According to PBE+D3, orthorhombic MgGeN2 in Pna21 (+2% biaxial strain in the (100) plane) has an atomic volume of 12.5 A^3/atom. At the GFN1-xTB (tight binding) level, SnGe3 in P3m1 (+0.5% biaxial strain in the (11-20) plane) shows an atomic volume of 26.3 A^3/atom. According to r2SCAN meta-GGA, TiNbCuAl5 in P4/mmm (-1% biaxial strain parallel to (001)) has an atomic volume of 15.2 A^3/atom. According to SevenNet-l3i5 (machine-learned potential), SrPbTi2O6 in I-42m has an atomic volume of 12.4 A^3/atom. At the DFT (PBE) level, WTi4C5 in R-3m (uniaxial strain ε = +3.6% along [0001]) shows an atomic volume of 10.4 A^3/atom. At the SevenNet-0 (machine-learned potential) level, Fe3Co3S8 in R-3m (+1.5% biaxial strain parallel to (0001)) shows an atomic volume of 15.0 A^3/atom. At the DFT (PBEsol) level, Sc5AlN6 in C2/m shows an atomic volume of 10.7 A^3/atom. According to DFT-LDA, ordered Hf0.75Zr0.25O2 in C2/m (-3% biaxial strain parallel to (001)) has an atomic volume of 11.9 A^3/atom. According to DFT (PBE), ZrTiO4 in R-3m has an atomic volume of 10.4 A^3/atom. According to DFT (PBE), GeSiCSn in P3m1 has an atomic volume of 19.4 A^3/atom. At the r2SCAN meta-GGA level, wurtzite GaN in P63mc (+2.4% biaxial strain in the (11-20) plane) shows an atomic volume of 11.8 A^3/atom. As measured, unstrained GaN (P63mc) has a volume of 11.52 Å³/atom (diffraction). According to r²SCAN+D3(BJ), InGaSe2 in R3m (+4.5% uniaxial strain along [1-100]) has an atomic volume of 27.4 A^3/atom. According to PET-OMat-S (machine-learned potential), RuCo4Si10 in I4/mmm has an atomic volume of 13.3 A^3/atom. According to DFT (PBE), Sn2SSe3 in C2 (remark: doubtful: it relaxed to a cell whose proportions differ from the given one's by over 8%) has an atomic volume of 33.6 A^3/atom. According to r2SCAN meta-GGA, CdSnSSe in Amm2 (at 6 GPa) has an atomic volume of 21.9 A^3/atom. At the DFT (PBE) level, CaMn2As2 in P-3m1 shows an atomic volume of 20.9 A^3/atom. At the DFT-LDA level, InGa2PAs2 in Imm2 shows an atomic volume of 23.2 A^3/atom. At the LAK level, rock salt silver bromide (at 6 GPa) shows an atomic volume of 23.4 A^3/atom. As measured, AgBr (Fm-3m) at ambient pressure has a volume of 24.04 Å³/atom (diffraction). At the DFT (PBEsol) level, MgHg2ZnS4 in P3m1 shows an atomic volume of 23.1 A^3/atom. At the DFT (PBEsol) level, Ru2CoPtAl4 in P4/mmm shows an atomic volume of 13.0 A^3/atom. At the DFT (PBEsol) level, LuAlTiO5 in Amm2 (at 6 GPa) shows an atomic volume of 11.7 A^3/atom. At the DFT-LDA level, SnSiGe2 in P3m1 (-3% uniaxial strain along [11-20]) shows an atomic volume of 23.9 A^3/atom. According to DFT (PBE), ZrSiGe2 in P3m1 has an atomic volume of 21.0 A^3/atom. According to rigid-ion Morse (force field), ordered Sn0.5Si0.5O2 in P21/c (-2.4% biaxial strain parallel to (001)) has an atomic volume of 9.8 A^3/atom.